First-principles data

compound	symmetry	case	method	result	experimental value
Rb4Ta3SbO12	Pm	-	r2SCAN meta-GGA	density 7.59 g/cm³; cohesive energy 5.71 eV/atom	-
Ba$_6$PdPt	P312, no. 149	-	r²SCAN, for the best-conducting or the mean polarisation	energy of the lowest plasmon for the best-conducting or the mean polarisation 6.12 eV	-
CsCl-type CaPd	-	compare: structure	PBEsol against the same structure	energy in PBEsol above the lower structure in its try's report 2 meV per atom	-
Rb2NaScI6	Fm-3m	-	r²SCAN+rVV10	net magnetic moment 0.0 μB/atom	-
Rb$_2$Te$_3$	Pnma, no. 62	-	r2SCAN meta-GGA	electronic permittivity 6.97; lowest optical vibration at Γ 26 cm⁻¹; highest vibration at Γ, with the longitudinal shift 161 cm⁻¹	-
Heusler ScNi$_2$Al	-	-	DFT (PBE)	calculated band gap 0.0 eV	-
6R-tantalum disulfide	R3m, no. 160	-	r²SCAN+rVV10	formation energy -1.2 eV/atom	TaS2 (hexagonal): formation enthalpy = -354 kJ/mol, or -1.223 eV/atom (298 K)
β-GaSe	P63/mmc	-	HSE06 hybrid DFT	calculated band gap 2.2 eV	band gap = 2.0 eV
K$_2$PtS$_2$	Immm, no. 71	-	r²SCAN+rVV10	mean electron effective mass 0.70 m_e	-
Sb$_2$As$_2$S$_5$I$_2$	C2, no. 5	-	an optimally tuned hybrid with spin-orbit coupling	calculated band gap 2.5 eV	-
BaCd$_2$Sn$_2$	I4/mmm, no. 139	-	r2SCAN meta-GGA	share of sunlight that a flat surface absorbs 37 %; plasmonic quality −ε1/ε2 at 532 nm 0.17; reflectance at 532 nm 55 %; transmittance of daylight through a film 10 nm thick 26 %; contrast of the reflectance between polarisations at 532 nm 5 points	-
NaCaI$_3$	Pnma, no. 62	-	r²SCAN+rVV10	net magnetic moment 0.0 μB/atom	-
AlIBr$_4$	C2, no. 5	-	rev-vdW-DF2	formation energy -0.7 eV/atom	-
Pr2Pt8B	Amm2	-	r²SCAN+rVV10	highest plasma frequency of any direction 4.53 eV; difference between the highest and the lowest plasma frequency 1.94 eV	-
hexagonal GeSb2Te4	R-3m	-	r²SCAN+D4	density 6.29 g/cm³; energy above competing phases 7 meV/atom	density = 6.467 g/cm³ (stable, layered, calculated from lattice parameters)
AcSiH	Cmcm, no. 63	-	linear response in PBEsol	electron-phonon coupling λ 0.26	-
Ca2RhH6	Fm-3m	-	r2SCAN meta-GGA	net magnetic moment 0.0 μB/atom	-
NaGeP	R3m, no. 160	-	r²SCAN+rVV10	lowest optical vibration 115 cm⁻¹; highest vibration at Γ, with the longitudinal shift 379 cm⁻¹; frequency of Na in step with its own copies 138 cm⁻¹	-
(NO$_2$)AgF$_4$	I4/m, no. 87	-	r²SCAN+rVV10	volume 19 Å³/atom	-
RbScCl$_2$F$_2$	P4/mmm, no. 123	-	Boltzmann equation in r²SCAN	mean lattice thermal conductivity at 300 K by the Boltzmann equation in r2SCAN 2.72 W/(m K)	-
K$_2$P$_3$	Fmmm, no. 69	-	r²SCAN, averaged at 300 K	mean hole mass 0.811 mₑ	-
scandium diiodide	P$\bar{3}$m1, no. 164	-	DFT (PBEsol)	net magnetic moment 0.0 μB/atom	-
YRh$_6$Ge$_4$	P$\bar{6}$m2, no. 187	-	r2SCAN meta-GGA	formation energy -0.8 eV/atom	-
CaTiPd$_2$	P4/mmm, no. 123	-	isotropic Eliashberg theory in r²SCAN	superconducting temperature by isotropic Eliashberg theory 0.0 K	-
LiPt2Al	I4/mmm	-	DFT (PBEsol)	phonon-limited resistivity at 300 K along the best direction 2.32 μΩ cm; ratio of the highest to the lowest resistivity by direction 1.31; phonon-limited resistivity at 77 K by Ziman's formula 0.47 μΩ cm; rise of the phonon-limited resistivity with temperature at 300 K 0.37 % per K; Drude lifetime of the electrons at 300 K 34.7 fs; plasma energy in PBEsol 7.17 eV	-
Sr$_3$GeS$_4$	Cm, no. 8	-	r²SCAN+rVV10, averaged at 300 K	mean hole mass 0.66 mₑ	-
PbBiTeI$_3$	P3m1, no. 156	carriers: electrons	PBEsol, with the gap widened to HSE06's	electronic permittivity with the gap widened to HSE06's 8.4; static permittivity with the gap widened to HSE06's 22.3	-
Li2Si6O13	P-1	-	DD-RSH-CAM	calculated band gap 10.4 eV	-
sodium sulfide	P6$_3$mc, no. 186	-	r²SCAN+rVV10	formation energy -1.2 eV/atom	Na2S (Fm-3m): formation enthalpy = -364.8 kJ/mol (298 K)
CsCl-type HoCd	-	-	r2SCAN meta-GGA	phonon-limited resistivity at 300 K 29 μΩ cm	-
La$_2$CF	R$\bar{3}$m, no. 166	-	DFT (PBEsol)	phonon-limited resistivity at 300 K along the best direction 25.80 μΩ cm; ratio of the highest to the lowest resistivity by direction 1.22; phonon-limited resistivity at 77 K by Ziman's formula 3.57 μΩ cm; rise of the phonon-limited resistivity with temperature at 300 K 0.39 % per K; Drude lifetime of the electrons at 300 K 9.4 fs; plasma energy in PBEsol 4.36 eV	-
Ta$_2$BeSi	Amm2, no. 38	-	DFT (PBEsol)	density 12.02 g/cm³; states at Fermi level 0.22 per eV per atom	-